Simulation summary

## Bi10Se3 [R-3m]
HSE06+D3 results
volume: 31 Å³/atom

## BaAu5Ga3 [Cmcm]
r2SCAN results
volume: 21 Å³/atom

## Sc50C25P [R-3m], no spin
r2SCAN results
volume: 18 Å³/atom

## HfCl [R-3m]
r2SCAN results
volume: 23 Å³/atom

## LiPdCdIn [F-43m]
r2SCAN results
volume: 17 Å³/atom

## ThGeSe [I4/mmm]
r2SCAN results
volume: 24 Å³/atom

## HfSe5 [Cmcm]
HSE06 results
volume: 29 Å³/atom

## SrPd2Zn3 [P6/mmm]
MS2 results
volume: 18 Å³/atom

## Fe17Ni12 [I-43m]
r2SCAN results
volume: 11 Å³/atom

## Rh3TlPbS2 [R-3m]
r2SCAN+rVV10 results
volume: 18 Å³/atom

## Pb15SbSe16 [Im-3m]
r2SCAN+rVV10 results
volume: 29 Å³/atom

## BaZr(AsO4)2 [C2/m]
r2SCAN+rVV10 results
volume: 16 Å³/atom

## Hf4N [P-43m], no spin
r2SCAN results
volume: 21 Å³/atom

## PrIrI [P-3m1]
r2SCAN+D4 results
volume: 32 Å³/atom

## SrNi3 [R-3m]
PBEsol results
volume: 15 Å³/atom

## TcCd8Zn7Si16P32 [C2]
r2SCAN results
volume: 20 Å³/atom

## Ba8Zn7Mo(CO3)8F16 [Pm]
r2SCAN results
volume: 13 Å³/atom

## CaLaAlO4 [I4mm]
LDA results
volume: 12 Å³/atom

## spinel zinc cobaltite
r2SCAN results
volume: 9 Å³/atom

## Pu6ZrO12 [R-3]
r2SCAN results
volume: 15 Å³/atom

## SrCaSi [Pnma], no spin
r2SCAN results
volume: 30 Å³/atom
measured: SrCaSi (Pnma): volume 30.63 Å³/atom (diffraction)

## Cu2GaAlSeS3 [P1]
r2SCAN results
volume: 19 Å³/atom

## Sn5SbTe4 [I4/mmm]
r2SCAN+rVV10 results
volume: 31 Å³/atom

## Cr11Si24Te [C2], no spin
r2SCANh results
volume: 12 Å³/atom